Simulation summary

| Crystal | Symmetry | Case | observed | Theory | Result |
|---|---|---|---|---|---|
| MnCl3 | #15 | - | - | r²SCAN+U+rVV10 | enthalpy of formation -1.2 eV per atom |
| VReTcP | I-4 | - | - | r2SCAN | elastic shear modulus 110 GPa; modulus of elasticity 293 GPa |
| scheelite-type BaMoO4 | I41/a | - | formation enthalpy = -1516.3 kJ/mol (tetragonal, 298 K) | HSE06 | enthalpy of formation -2.6 eV per atom |
| BaSO4 | #141 | - | BaSO4 (Pnma): cohesive energy = 2929 kJ/mol (298.15 K, enthalpy of atomisation at 298 K); BaSO4 (barite, Pnma): density = 4.5 g/cm³ (pure) | r2SCAN | ρ_calc 3.99 g/cm^3; energy relative to competing phases 93 meV atom⁻¹; E_coh 5.08 eV per atom |
| BaAcSbO4 | I4mm | - | - | r2SCAN | volume 19 Å³ per atom |
| MgS2O7 | #44 | - | - | HSE06 | calculated electronic band gap 7.3 eV |
| CrCl2 | #140 | - | CrCl2 (distorted rutile, Pnnm): ordered moment = 3.86 μB (for Cr) | r²SCAN+U+rVV10 | largest atomic magnetic moment 3.34 μ_B; magnetic polarization J 0.00 T; energetic preference for ferromagnetism over the lowest-lying alternative ordering -51.1 meV per magnetic atom |
| FeLiRb2O4 | #5 | - | - | PBE | calculated lowest direct bandgap 0.53 eV |
| PtBiBr | #216 | - | - | r²SCAN+rVV10 | volume 29 Å³ per atom |
| CrRb2O3 | #60 | - | - | r²SCANh | energy gap at the r²SCANh level 2.77 eV; r²SCANh direct–fundamental gap difference 0.00 eV |
| TiMnLiBr6 | #2 | - | - | PBEsol+DMFT at 600 K | magnetic-ion contribution to the states at the poorer edge of that gap 87 % |
| KGeCl3 | P212121 | - | - | r²SCAN+rVV10 | ρ_calc 2.69 g/cm^3; energy relative to competing phases -29 meV atom⁻¹; E_coh 3.32 eV per atom |
| YLiCs2Sb2 | #137 | - | - | r2SCAN | net spin moment 0.0 μB per atom |
| SnLa2S5 | #55 | - | - | HSE06 | calculated lowest direct bandgap 0.74 eV |
| MnCr5B4 | #83 | - | - | PBE | net spin moment 0.0 μB per atom |
| CrBiO4 | #88 | bands: r2scan | - | r2SCAN | bandwidth W of the frontier d manifold 1.26 eV; magnitude of the largest tight-binding hopping matrix element of the frontier d bands 0.072 eV; dimension of the network formed by the dominant hoppings tij 3; frontier d-level spread 0.17 eV |
| LiRuIn2 | Fm-3m | - | - | r2SCAN | net spin moment 0.0 μB per atom |
| CdMn3Ba2As4 | #21 | - | - | r2SCAN | largest atomic magnetic moment 4.12 μ_B; magnetic polarization J 0.24 T; energetic preference for ferromagnetism over the lowest-lying alternative ordering -323 meV per magnetic atom |
| Ir4LaB4 | #86 | NM calculation | Ir4LaB4 (P42/n): volume = 12.99 Å³/atom (diffraction) | PBE | volume 13 Å³ per atom |
| ordered Mg0.5Cd0.5O | #166 | - | - | r²SCANh | enthalpy of formation -2.1 eV per atom |
| MnCdI4 | #82 | - | - | r²SCAN+rVV10 | net spin moment 0.0 μB per atom |
| TiGeO3 | #12 | - | - | PBE | volume 17 Å³ per atom |
| CuKF4 | #12 | - | - | r2SCAN | calculated lowest direct bandgap 1.20 eV |
| FeO2 | P42/mnm | - | - | r2SCAN | largest atomic magnetic moment 2.93 μ_B |